Computed values

We ran r²SCAN on ordered BeMg2.5Zn0.5S4 (C2) and found that its formation energy is -1.4 eV/atom.
We ran HSE06 on Ni2SeTe2 (P-1) and found that its computed band gap is 0.0 eV.
We ran HSE06 on the (001) surface of Zr2CoSi2 (C2/m) (8.2 Å film) (remark: doubtful: it includes the strain energy of another functional's geometry) and found that its surface energy is 2.1 J/m2.
We ran HSE06 on K2NiF4-type Ba2SnO4 and found that its volume is 16 Å³/atom. In the lab, it shows a volume of 16.17 Å³/atom (diffraction).
When an As-on-S substitution in UOS (P4/nmm) (substituted fraction x = 1/8) is calculated with r²SCAN, the net spin moment of the cell is 15 μB and the largest spin moment on one atom is 1.941 μB.
When ordered PtSn0.5Ge0.5Se (P21) is calculated with LDA (remark: doubtful: it includes the strain energy of another functional's geometry), the formation energy is -0.5 eV/atom.
When Sc5S6 (C2/m) is calculated with PET-OMat-S (machine-learned potential) (remark: without LO-TO splitting), the highest zone-center phonon frequency is 331 cm-1.
When Ag2In2Sn (P4/mbm) is calculated with GGA-PBEsol, the formation energy is 0.0 eV/atom.
When ErNiAl (P-62m) is calculated with HSE06, the density of states within about 0.2 eV of the Fermi level is 0.585 states/eV per atom, the spin polarisation near the Fermi level is 3.00 % and the largest spin moment on one atom is 3.038 μB.
When CoNi4Cu (P4/mmm) is calculated with HSE06 (remark: doubtful: it includes the strain energy of another functional's geometry), the formation energy is 0.0 eV/atom.
When a (010) slab of TiSn2 (Fddd) (film thickness 9.7 Å) is calculated with HSE06, the density of states within about 0.2 eV of the Fermi level is 0.471 states/eV per atom.
We ran r²SCAN+SOC on a (100) slab of TiV2WN2 (Imm2) (film thickness 5.9 Å) and found that its surface energy is 2.2 J/m2.
We ran r²SCAN on Sc substituting for Ca in Ca4GeP (P4/mmm) (1 in 16) and found that its substitution energy is 0.6 eV.
We ran r²SCAN on C substituting for S (site 1 of 2) in 4H-ZnS (P63mc) (1 in 16) (remark: doubtful: the moment doesn't fit the electron count, so bands are partly filled on this k-mesh) and found that its computed widest gap near the Fermi level is 2.059 eV and its computed gap between filled and empty levels is 0.000 eV. As measured, undoped ZnS (4H, P63mc) has a band gap of 3.85 eV.
When a (001) slab of ordered CoSn0.5Ge0.5 (P21/c) (film thickness 10.7 Å) is calculated with HISS, the density of states within about 0.2 eV of the Fermi level is 0.228 states/eV per atom, the spin polarisation near the Fermi level is 30.56 % and the largest spin moment on one atom is 1.899 μB.
We ran HSE06 on a (10-10) surface slab of LiTl2TiCl6 (thickness: approx. 12 Å, indexing: ordered cell) and found that its largest spin moment on one atom is 0.845 μB.
We ran HSE06 on a (10-10) slab of MgYPd (P-62m) (film thickness 12.8 Å) and found that its work function is 3.0 eV.
When a (100) slab of V4Mo5 (I4/mmm) (film thickness 9.1 Å) is calculated with SCAN+rVV10, the density of states within about 0.2 eV of the Fermi level is 1.282 states/eV per atom.
We ran r²SCAN on a H-on-N substitution in marcasite-type RuN2 (substituted fraction x = 1/16) and found that its density of states within about 0.4 eV of the Fermi level is 0.477 states/eV per atom.
When a (010) slab of Ti3Ir2NiInAl2 (Amm2) (film thickness 12.5 Å) is calculated with GGA-PBEsol, the work function is 4.4 eV.
When Ni7Ru (P-6m2) is calculated with PBEsol+SOC, the net magnetic moment is 0.6 μB/atom.
We ran r²SCAN on a Bi-on-Sn substitution in ordered Rh2ZnSn0.5Si0.5 (P4/mmm) (substituted fraction x = 1/4) and found that its density of states within about 0.4 eV of the Fermi level is 0.315 states/eV per atom.
We ran LDA on a (010) slab of CdGePAs (Cc) (film thickness 16.5 Å) (remark: doubtful: it includes the strain energy of another functional's geometry) and found that its surface energy is 0.7 J/m2.
When Sn substituting for Ga (site 4 of 5) in In3Ga5Se8 (P3m1) (1 in 15) is calculated with DD-PBE0 (remark: doubtful), the computed widest gap near the Fermi level is 0.639 eV and the net spin moment of the cell is 1 μB.
When a (100) slab of LaPdGa2Si (Imm2) (film thickness 12.5 Å) is calculated with optB88-vdW, the density of states within about 0.2 eV of the Fermi level is 0.407 states/eV per atom.
When a (001) slab of InBr2 (Pnna) (film thickness 15.5 Å) is calculated with r²SCAN+SOC, the computed smallest direct gap is 3.032 eV.
We ran PET-MAD-S 1.6 (machine-learned potential) on TiNb2Cu (P4mm) and found that its elastic constant C44 is 44.93 GPa, its Poisson's ratio (Hill average) is 0.363, its longitudinal speed of sound in a polycrystal is 4.932 km/s, its transverse speed of sound in a polycrystal is 2.285 km/s and its elastic Debye temperature is 303.2 K.
When SrLaAu3 (Cmcm) is calculated with GGA-PBEsol, the bulk modulus is 64 GPa.
When a (100) slab of CaMgGa2Al (I-4m2) (film thickness 8.5 Å) is calculated with HSE06 (remark: doubtful: it includes the strain energy of another functional's geometry), the surface energy is 1.0 J/m2.
We ran r²SCAN+SOC on TaV3Mo4 (Pmmm) and found that its density of states within about 0.4 eV of the Fermi level is 0.811 states/eV per atom.
When the (10-10) surface of Sc4Ag2InAl (R-3m) (7.0 Å film) is calculated with HSE06, the computed band gap is 0.0 eV.
When Ag3NO3Se (R3c) is calculated with r²SCAN, the computed widest gap near the Fermi level is 0.943 eV and the computed gap between filled and empty levels is 0.943 eV.